Task: estimate the DFT (r2SCAN) result for As_P in a sheet of PbPTe3 (site fraction 1/6).
Answer: VBM depth below vacuum 5.42 eV

Task: estimate the DFT (r2SCAN) result for K2NaTaNb2O9 (Pm).
Answer: ΔHf -2.85 eV atom⁻¹

Task: estimate the DFT (PBEsol) result for neutral V_Au in face-centered cubic gold (27-atom supercell, referenced to the pure elements).
Answer: formation energy 0.44 eV
As measured, Au (fcc, Fm-3m) has a vacancy formation energy of 0.98 eV.

Q: What does PET-OMat-S (machine-learned potential) give for Re_Mo in ordered W0.5Mo0.5S1.5Se0.5 (P3m1, no. 156) (site fraction 1/4) (remark: doubtful: it includes the strain energy of another functional's geometry)?
A: The substitutional energy is 1.36 eV.

Task: estimate the DFT (PBE) result for ordered Na0.75Li0.25H (Pm-3m, no. 221).
Answer: vt (polycrystal) 4.110 km/s and θD^el 574.3 K

Task: estimate the DFT (PBEsol) result for neutral V_Hf (next to 4 C and 2 N) in Hf4C3N (Pm-3m, no. 221) (32-atom supercell, referenced to the pure elements).
Answer: formation energy 7.38 eV

Task: estimate the DFT-LDA result for the wurtzite zinc(II) oxide (10-10) surface (11.2 Å thick layer).
Answer: VBM depth below vacuum 6.15 eV
Experiment gives it an ionisation energy of 8 eV ((10-10) face).

Task: estimate the DFT (PBEsol) result for neutral V_Zr in anatase-type zirconium oxide (supercell size: 30 atoms).
Answer: total magnetization of the cell 4 Bohr magnetons and highest spin moment of any atom 0.560 Bohr magnetons

Task: estimate the DFT (PBE) result for Au5Bi (R32, no. 155).
Answer: density of states within about 0.4 eV of the Fermi energy 0.303 states/eV per atom

Q: What does DFT (PBEsol) give for the (110) surface of B2 HfRu (Pm-3m) (4.5 Å film)?
A: The work function φ is 4.27 eV.

Q: What does DFT (PBE) give for P substituting for C (site 2 of 6) in SnSi5C6 (P3m1) (1 in 24) (remark: doubtful: it includes the strain energy of another functional's geometry)?
A: The substitutional energy is 1.77 eV.

Q: What does DFT-LDA give for PtNiSi2 (Pmn21, no. 31)?
A: The density of states within about 0.2 eV of the Fermi energy is 0.270 states/eV per atom.

Task: estimate the SCAN result for FeCo2O4 (Imma, no. 74).
Answer: density of states within about 0.4 eV of the Fermi energy 0.098 states/eV per atom, spin polarisation of the electronic states near the Fermi level -31.39 % and highest spin moment of any atom 4.097 Bohr magnetons

Q: What does DFT (PBEsol) give for the (100) surface of HfCoNiSi2 (I-4m2) (7.4 Å film)?
A: The density of states within about 0.2 eV of the Fermi energy is 0.739 states/eV per atom.

Task: estimate the DFT (PBE) result for CoCu (P63/mmc, no. 194).
Answer: cell volume per atom 11.4 A^3/atom

Task: estimate the DFT (r2SCAN) result for neutral V_La in lanthanum yttriate (LaYO3) (P2/m, no. 10) (supercell size: 30 atoms).
Answer: average nearest-neighbor outward relaxation at the defect site 0.386 Å and maximum host-atom displacement 1.799 Å

Q: What does DFT (PBEsol) give for the alpha-quartz silicon dioxide (0001) surface (9.1 Å thick layer) (remark: doubtful: the pseudopotential, basis or grid may have caused an error)?
A: The average nearest-neighbour interatomic distance is 1.603 Å and the shortest interatomic distance is 1.529 Å.

Task: estimate the PBE+D3(BJ) result for a 2D sheet of vanadium(IV) selenide (VSe2) (P-3m1, no. 164) (4-layer) (remark: not the ground state).
Answer: work function φ 5.02 eV
Experiment gives VSe2 (P-3m1) a work function of 5 eV (film, 1 layer, 300 K, synchrotron photoemission).

Q: What does DFT (PBE) give for the PtTe (11-20) surface (R-3m, no. 166) (4.0 Å thick layer)?
A: The surface energy per unit area is 0.74 J/m2.

Q: What does DFT (r2SCAN) give for Bi_Mo in ordered W0.5Mo0.5S2 (P-3m1, no. 164) (site fraction 1/8) (remark: doubtful)?
A: The total magnetization of the cell is 0.999 Bohr magnetons.

Task: estimate the DFT (PBEsol) result for C_N (site 2 of 4) in YScAl4N6 (Cm, no. 8) (site fraction 1/18).
Answer: total magnetization of the cell 0.998 Bohr magnetons and highest spin moment of any atom 0.318 Bohr magnetons

Task: estimate the DFT (PBE) result for the (110) surface of TaTiRu2 (P4/mmm) (4.3 Å film) (remark: doubtful: it includes the strain energy of another functional's geometry).
Answer: surface energy per unit area 2.21 J/m2

Task: estimate the PW91 result for the ScHf3 (0001) surface (P63/mmc, no. 194) (5.0 Å thick layer) (remark: doubtful: it includes the strain energy of another functional's geometry).
Answer: surface energy per unit area 1.50 J/m2

Q: What does DFT (PBEsol) give for the FeB-type lanthanum monosilicide (0 1 0) surface (5.9 Å thick layer)?
A: The surface energy per unit area is 1.07 J/m2.

Q: What does DFT (PBE) give for the (11-20) surface of BaCuP (P63/mmc) (8.2 Å film) (remark: doubtful: it includes the strain energy of another functional's geometry)?
A: The surface energy per unit area is 0.75 J/m2.

Task: estimate the DFT (PBEsol) result for the B2 PtAl (1 1 0) surface (Pm-3m, no. 221) (17.3 Å thick layer).
Answer: density of states within about 0.2 eV of the Fermi energy 0.363 states/eV per atom

Q: What does DFT (PBEsol) give for the NiCu (11-20) surface (P-6m2, no. 187) (6.2 Å thick layer)?
A: The density of states within about 0.2 eV of the Fermi energy is 1.170 states/eV per atom, the spin polarisation of the electronic states near the Fermi level is -57.72 % and the highest spin moment of any atom is 0.543 Bohr magnetons.

Q: What does DFT (PBE) give for Cu_Ni (site 6 of 6) in Ti2TaNi6Pt3 (Pmm2, no. 25) (Cu doping level: 8.33%)?
A: The density of states within about 0.4 eV of the Fermi energy is 0.688 states/eV per atom.

Task: estimate the PBE+D3(BJ) result for ordered YBiSe1.5Te1.5 (Cm, no. 8).
Answer: hole effective mass (harmonic mean over directions) 0.377 m_0

Q: What does hybrid DFT (HSE06) give for CsCaYTe3 (Cmcm, no. 63)?
A: The computed max. energy gap near EF is 2.309 eV and the computed HOMO-LUMO gap is 2.309 eV.

Task: estimate the PET-OMAD-S (machine-learned potential) result for Zr3C2 (R-3c, no. 167).
Answer: second-order elastic constant C44 82.34 GPa

Task: estimate the DFT (r2SCAN) result for the fluorite-type barium dichloride (1 1 0) surface (12.9 Å thick layer).
Answer: computed minimum direct band gap 5.470 eV